First-principles data

WC gives a (100) slab of GaInS2 in No. 31 (t_film = 9.4 Å) a calculated bandgap energy of 1.3 eV.

GGA-PBEsol gives alpha-Bi2O3 in P21/c a calculated bandgap energy of 2.1 eV. Experimentally, it has a band gap of 2.8 eV (approximate).

HSEsol gives a (110) slab of TaLaN2O in No. 69 (t_film = 11.2 Å) a calculated bandgap energy of 2.1 eV. Measurements on bulk TaLaN2O (perovskite) find an optical gap of 2.0 eV (powder, from absorption onset wavelength, diffuse reflectance).

LAK gives In6PNAs2Sb2 in No. 8 a calculated bandgap energy of 0.0 eV.

vdW-DF-C09 gives an ultrathin sheet of Bi2YSbS6 in No. 8 (2 ML) a calculated bandgap energy of 0.8 eV.

HSE06@PBE predicts that a (11-20) slab of AlGaO3 in No. 161 (t_film = 9.8 Å) has a calculated bandgap energy of 4.0 eV. In experiments on AlGaO3 (alloy, R-3c), the band gap is 6.45 eV (film, XPS energy-loss onset).

GGA-PBE predicts that a (11-20) slab of In5NP2As2 in No. 160 (t_film = 6.2 Å) has a calculated bandgap energy of 0.5 eV.

GGA-PBE predicts that SiGe3O8 in No. 156 has a calculated bandgap energy of 3.2 eV.

WC gives a (010) slab of Ga2InP3 in No. 44 (t_film = 17.7 Å) a calculated bandgap energy of 0.8 eV.

GGA-PBE gives a (010) slab of HFeSe2 in No. 58 (t_film = 5.9 Å) a calculated bandgap energy of 0.0 eV.

GGA-PBEsol gives a film, in (001) orientation, of SrSi2 (thickness ≈ 8 Å, Ge substituted for the outermost Si) a calculated bandgap energy of 0.0 eV.

HSE06@PBE gives an ultrathin sheet of InBiSe3 in No. 160 (1-layer-thick film) a calculated bandgap energy of 1.8 eV. When InBiSe3 (alloy, R-3m) is measured, the band gap is 0.85 eV (film, optical).

PBE+D3(BJ) predicts that an ultrathin sheet of Ge5SiAsP5 in No. 8 (2 ML) has a calculated bandgap energy of 0.8 eV.

HSE06@PBE gives ZnSiO3 in No. 155 a calculated bandgap energy of 4.9 eV.

HSE06 predicts that NbBiS2Se2 in No. 6 has a calculated bandgap energy of 0.5 eV.

GGA-PBEsol gives NbCuO3 in No. 167 a calculated bandgap energy of 0.3 eV. Measurements on NbCuO3 (monoclinic, C2/m) find a band gap of 2.0 eV.

LDA predicts that a (001) slab of FeB in No. 63 (t_film = 7.4 Å) has a calculated bandgap energy of 0.0 eV. Experimentally, bulk FeB (Pnma) has a band gap of 0 eV (a metal, no gap).

HSE06@PBE gives a (100) slab of Al3P2As in No. 119 (t_film = 9.9 Å) a calculated bandgap energy of 1.6 eV.

optB86b-vdW gives a (0001) slab of hexagonal CrSi2 (t_film = 8.4 Å) a calculated bandgap energy of 0.0 eV. In experiments on bulk CrSi2 (C40, P6222), the band gap is 0.35 eV (single crystal).

BLYP gives a (11-20) slab of SnMgAs2 in No. 160 (t_film = 4.3 Å) a calculated bandgap energy of 1.2 eV.

WC gives Al5Ag in No. 12 a calculated bandgap energy of 0.0 eV.

HSE06 predicts that the (001) surface of LaYO3 in C2/m (11.4 Å film) has a calculated bandgap energy of 4.7 eV.

GGA-PBEsol gives a (100) slab of Nb2Ta2TiN5 in No. 12 (t_film = 13.9 Å) a calculated bandgap energy of 0.0 eV.

GGA-PBEsol predicts that ScBC in No. 194 has a calculated bandgap energy of 0.0 eV.